Calculated properties

According to PBEsol+DMFT, Mn3Si (Pm-3n) (on the lattice of Mo3Si) has a maximum PM-phase persistent d-shell moment of 3.040 μ_B and a max. instantaneous d moment of 3.343 μ_B.
At the rVV10 level, N$_2$SeS$_2$O$_2$ (C2/c, #15) (P = 0.5 GPa) (remark: without LO-TO splitting) shows a top zone-centre optical mode of 1119 1/cm.
At the r2SCAN level, AuCrSe$_2$ (R3m, #160) (remark: doubtful: the gap is so narrow that the bands may be inverted) shows a reciprocal of the direction-averaged inverse hole effective mass of 0.344 mₑ.
According to HSE06, Al2ZrTi (P4mm) has a calculated band gap of 0.00 eV.
According to PBEsol+DMFT, TiSiC$_2$ (R3m, #160) has a maximum PM-phase persistent d-shell moment of 0.003 μ_B and a max. instantaneous d moment of 1.463 μ_B.
At the HSE06 level, Sc$_2$Au$_2$CuZnAl$_2$ (P$\bar{4}$m2, #115) shows a calculated band gap of 0.00 eV.
At the PET-OMAD-S (machine-learned potential) level, Ba$_2$SrZn (P4mm, #99) shows a Hill shear modulus of 10.15 GPa, a Hill-averaged Young's modulus of 24.05 GPa, a single-crystal elastic constant C11 of 31.47 GPa, a single-crystal elastic constant C12 of 2.66 GPa, a single-crystal elastic constant C13 of 6.20 GPa and a single-crystal elastic constant C33 of 21.87 GPa.
At the PBEsol level, B$_3$GaAlSb$_5$ (R3m, #160) shows a N(E) within ~0.2 eV of E$_F$ of 0.116 states/eV per atom.
According to r2SCAN, ZrGe$_2$ (Fddd, #70) (lattice parameters set to TaGe$_2$ values) has a mean distance to the closest neighbouring atom of 2.621 Å and a ⟨d⟩ from the Zr site to its 14 NNs of 2.967 Å.
At the r2SCAN level, PbO$_2$ (C2/m, #12) (+3% [010] uniaxial strain) shows a longest Pb bond length in the first coordination shell of 2.224 Å and an average lateral strain of -1.510 %.
According to LDA+SOC, AlSe (R3m, #160) has a calculated direct band gap of 1.810 eV.
According to r2SCAN, NbAl (Fd$\bar{3}$m, #227) has a density of 5.987 g cm⁻³, a mean distance to the closest neighbouring atom of 2.785 Å, a cell parameter a of 6.431 Å and a ⟨d⟩ from the Nb site to its 8 NNs of 2.785 Å.
At the r2SCAN+rVV10 level, Cu$_3$Ge (I4/mmm, #139) shows an E$_f$ of 0.02 eV atom⁻¹.
According to PET-OMAD-S (machine-learned potential), Hf$_3$MoN$_4$ (I4/mmm, #139) has a bulk modulus of 249 GPa.
At the r2SCAN level, SrPd$_3$Au$_2$ (P6/mmm, #191) shows a cell parameter a of 5.520 Å, a unit cell dimension c of 4.471 Å, a density of 11.27 g cm⁻³ and a mean distance to the closest neighbouring atom of 2.819 Å.
When KZrF5 (P-1) is measured, the volume is 13.64 Å³/atom (293 K, diffraction). At the LDA level, KZrF$_5$ (Immm, #71) shows a volume of 18.6 Å³/atom.